We ran LDA on Mg1 Pb1 S4 Sr2 (P2/m, monoclinic) and found that its formation energy is -1.76 eV per atom. We ran HSE06 on Cd1 In2 Mg1 Pt2 (P-4m2, tetragonal) (-2% biaxial strain parallel to (001)) and found that its calculated band gap is 0.00 eV. We ran HSE06 on Ag4 Cs1 K1 Rb2 Te4 (C2/m, monoclinic) and found that its calculated band gap is 1.29 eV. We ran r²SCAN+rVV10 on Ge2 Pt1 S3 Se3 (Cm, monoclinic) and found that its formation energy is -0.37 eV per atom. We ran PBEsol on Ca3As2P (P-62m) (+0.75% uniaxial strain along [0001]) and found that its density of states within about 0.4 eV of the Fermi level is 0.113 states/eV per atom, its energy relative to the unstrained cell is 0.388 meV/atom and its uniaxial stress, positive in tension is 0.608 GPa. When 1T-TaSe2 (P-3m1) is calculated with HSE06+D3(BJ), the lowest optical phonon at the zone centre (negative if imaginary) is 165.5 cm⁻¹. We ran r²SCAN+rVV10 on TlGa3Al2N6 (P3m1) (remark: doubtful: it includes the strain energy of another functional's geometry) and found that its formation energy is -0.73 eV per atom. When Al3 As1 P1 Sb1 (P3m1, trigonal) (+0.8% biaxial strain parallel to (11-20)) is calculated with PBEsol (remark: without LO-TO splitting), the highest zone-center phonon is 418 cm⁻¹. When Nb1 O2 Sc6 Ta1 (Fm-3m, cubic) is calculated with MS-PBEl, the volume is 17.6 Å³ per atom. When Ti2Ru (P-3m1) is calculated with PET-OMat-S (machine-learned potential), the volume is 15.3 Å³ per atom. We ran HSE06 on NaLiIn2Te4 (I-4) and found that its calculated band gap is 2.17 eV. We ran PET-OMat-S (machine-learned potential) on Ag1 Ba2 Cu1 (R3m, rhombohedral) and found that its shear modulus (Hill average) is 6.75 GPa, its Young's modulus (Hill average) is 16.50 GPa, its elastic constant C11 is 38.86 GPa, its elastic constant C12 is 15.33 GPa, its elastic constant C13 is 2.04 GPa and its elastic constant C33 is 6.89 GPa. We ran PBEsol on As2 Ga1 In3 N2 (Cm, monoclinic) (+1% biaxial strain parallel to (010)) (remark: without LO-TO splitting) and found that its highest zone-center phonon is 515 cm⁻¹. When Ca1 O3 (Aea2, orthorhombic) (+0.5% biaxial strain parallel to (001)) is calculated with r²SCAN, the longest distance from Ca to its first shell of neighbours is 3.061 Å and the strain normal to the (001) plane is -0.503 %. We ran PET-OMAD-S (machine-learned potential) on Tl2NaRhF6 (Fm-3m) and found that its shear modulus (Hill average) is 18.04 GPa, its Young's modulus (Hill average) is 47.99 GPa, its elastic constant C11 is 85.24 GPa, its elastic constant C12 is 27.81 GPa, its elastic constant C44 is 13.10 GPa and its Poisson's ratio (Hill average) is 0.330. We ran SevenNet-0 (machine-learned potential) on Mo1 N6 Ti1 Zr4 (P3m1, trigonal) and found that its formation energy is -1.43 eV per atom. When double perovskite Ca2LaTaO6 is calculated with HSE06, the calculated smallest direct gap is 5.691 eV. We ran PBEsol on Ni1 Ta2 Ti1 (P4mm, tetragonal) (at the lattice parameters of Zr2TiNi) and found that its mean distance to the nearest neighbour is 2.786 Å and its mean distance from the Ta site to its 13 nearest neighbours is 3.016 Å. We ran HISS on molybdenum mononitride (P6_3/mmc, hexagonal) (+2.4% biaxial strain parallel to (10-10)) and found that its lowest optical phonon at the zone centre (negative if imaginary) is 114.3 cm⁻¹. When Ag2 Cd1 Si1 Te4 (I-42m, tetragonal) (at the lattice parameters of Ag2CdGeTe4) is calculated with PET-MAD-S 1.6+D3(BJ) (machine-learned potential), the lowest optical phonon at the zone centre (negative if imaginary) is 34.56 cm⁻¹. When Ag2 O7 P2 (C2/m, monoclinic) is calculated with HSE06, the volume is 13.0 Å³ per atom. We ran GLLB-SC on Al2 Ga1 N3 (P3m1, trigonal) (-1% uniaxial strain parallel to [0001]) and found that its calculated smallest direct gap is 4.940 eV. Experimentally, Al2 Ga1 N3 (alloy, P63mc) has a band gap of 4.87 eV (film, optical transmittance and reflectance). We ran AM05 on Cd1 La3 O1 (Pm-3m, cubic) and found that its calculated band gap is 0.00 eV. We ran PBEsol on Hf1 O1 Zr1 (P3m1, trigonal) and found that its volume is 15.4 Å³ per atom.